At the rVV10 level, scheelite SrWO$_{4}$ (No. 88) (at a pressure of 10 GPa) shows a theoretical E$_{g}$^dir of 4.527 eV.
At the PBE0 level, BaLa$_{3}$As$_{3}$S (No. 187) shows a theoretical E$_{g}$^dir of 2.436 eV.
According to LDA, ordered Ga$_{0.125}$Al$_{0.875}$P (No. 160) (+1% isotropic strain within the (11$\bar{2}$0) plane) has a theoretical E$_{g}$^dir of 1.936 eV.
At the HSE06@PBE level, ordered Mg$_{0.5}$Zn$_{0.5}$Te (No. 115) shows a theoretical E$_{g}$^dir of 2.245 eV.
At the GW (G0W0@PBE) level, CaBe2As2 (P-3m1) shows a theoretical E$_{g}$^dir of 2.376 eV.
As measured, CsPbBr1.5Cl1.5 (alloy, Pnma) has a band gap of 2.6 eV (diffuse reflectance). According to HSE06, Cs$_{2}$Pb$_{2}$Cl$_{3}$Br$_{3}$ (No. 8) has a theoretical E$_{g}$^dir of 2.252 eV.
According to PBEsol+D3(BJ), orthorhombic AgBiSeCl2 (Cmcm) has a theoretical E$_{g}$^dir of 0.975 eV.
At the WC level, ordered Ba$_{0.25}$Ca$_{0.75}$O (No. 12) shows a theoretical E$_{g}$^dir of 3.020 eV.